Crystal & Symmetry & Case & Theory & Remark & Result & experiment \\
\hline
B₂NP & R3m & - & HSE06@PBE & - & computed direct band gap 2.285 eV & - \\
GaInS₂ & P6̄m2 & +3% [0001] uniaxial strain & PBE+D3(BJ) & - & cell length a 3.719 angstrom; c-axis length 16.32 angstrom; mass density 4.226 g/cm³; average nearest-neighbor distance ⟨dNN⟩ 2.442 angstrom; shortest S–neighbor distance in the first coordination shell 2.383 angstrom; longest center-to-vertex distance in the S coordination polyhedron 2.502 angstrom & - \\
CsCl-type cobalt monosilicide & - & - & PBE & - & cell volume per atom 10.8 Å³ per atom & - \\
CuGe₂N₃ & Cmc2₁ & -2.4% biaxial (001) strain at constant perpendicular cell length & PET-MAD-S 1.6 (machine-learned potential) & - & E_strain 18.27 meV per atom; mean biaxial stress (tension positive) -11.49 GPa & - \\
beta-Sn3N4 & P63/m & - & PBEsol & doubtful & formation enthalpy 0.22 eV/atom & - \\
Mo₃S₈W & Imm2 & - & PBEsol & doubtful & electron band mass 0.60 m_0 & - \\
FeO₄Te & Cmmm & - & r2SCAN & not the ground state & largest single-site spin moment (m_max) 3.773 μB & - \\
AlFeLa₂O₆ & R3̄ & -4.5% [0001] uniaxial strain & PBEsol & - & DOS near EF (about ±0.2 eV) 0.496 states/eV per atom; spin polarization near EF -100 %; largest single-site spin moment (m_max) 0.878 μB; E_strain 20.96 meV per atom; axial stress under uniaxial loading (tensile positive) -13.70 GPa & - \\
GeHfN₂ & P4/mmm & - & PBE & - & compression modulus 190 GPa & - \\
PdPtSi₂ & Pmn2₁ & - & WC & - & computed Eg 0.00 eV & - \\
mohite (dicopper tin trisulfide) & - & ε_biax = +2.4% in the (001) plane & SevenNet-0 (machine-learned potential) & - & cell volume per atom 20.9 Å³ per atom & unstrained Cu2SnS3 (Cc): volume = 20.06 Å³/atom (293 K, diffraction) \\
SSeTe₂Zn₄ & Pm & - & PBE+D3 & - & computed Eg 0.37 eV & - \\
LuO₃Y & P3m1 & +0.5% [112̄0] uniaxial strain & PBEsol & - & E_strain 0.069 meV per atom; axial stress under uniaxial loading (tensile positive) 0.351 GPa & - \\
AlGa₂N₅Sc₂ & C2/m & - & r2SCAN & - & avg. NN distance at the Ga site (6 neighbors) 2.153 angstrom & - \\
AlGaN₂ & Pm & - & HSE06@PBE & - & computed Eg 3.07 eV & - \\
C₂CrTa & P4/mmm & - & PBE & - & single-crystal elastic constant C12 178.2 GPa; single-crystal elastic constant C13 97.50 GPa; single-crystal elastic constant C33 599.8 GPa; single-crystal elastic constant C44 145.5 GPa; largest single-site spin moment (m_max) 1.985 μB & - \\
BiGaNi₂ & Pmn2₁ & ε_biax = -1.6% in the (001) plane & MACE-MPA-0 (machine-learned potential) & - & E_strain 2.053 meV per atom; mean biaxial stress (tension positive) -1.243 GPa & - \\
BaO₆PbSnTi & Ama2 & - & PBE & - & cell volume per atom 15.3 Å³ per atom & - \\
STeW & P6̄m2 & - & PBE+D3(BJ) & doubtful: the gap is so narrow that the bands may be crossed or inverted & computed direct band gap 0.220 eV & - \\
InGaPAs & R3m & - & GFN1-xTB (tight binding) & - & cell volume per atom 24.4 Å³ per atom & - \\
Hf₃O₈Zr & Pm3̄m & - & PBE & - & computed Eg 3.60 eV & - \\
B3 magnesium oxide & - & - & revPBE & - & energy difference ΔE vs. the rock salt (B1) structure 81.77 meV per atom & - \\
PbSrTa2O6 & P4/mmm & on the lattice of BaSrTa2O6 & r2SCAN & - & DOS near EF (about ±0.2 eV) 0.373 states/eV per atom & - \\
BaBiIO₂ & Cmcm & - & SevenNet-0 (machine-learned potential) & - & cell volume per atom 26.6 Å³ per atom & volume = 24.69 Å³/atom (diffraction) \\